GGA-PBEsol predicts that nine-layer rhombohedral barium ruthenium trioxide has a lattice parameter a of 5.689 Å and a unit cell dimension c of 21.512 Å. In experiments on BaRuO3 (R-3m), a = 5.748, c = 21.578 Å (9-layer polytype, synchrotron X-ray powder diffraction).
BLYP gives fluorite-type barium difluoride a NAC-corrected ω_max at Γ of 317 1/cm and a ν_LO(Γ) of 317 1/cm. Experiment gives it a zone-centre LO phonon of 328 cm⁻¹.
HSEsol gives C15 GdRh₂ an E_form of -0.8 eV atom⁻¹. In experiments on GdRh2 (Fd-3m), the formation enthalpy is -196 kJ/mol (give or take 0.017, by direct synthesis calorimetry).
G0W0@HSE06 gives CdI2-type iron diiodide (structure optimized with r2SCAN+rVV10+U) a calculated lowest direct bandgap of 3.14 eV.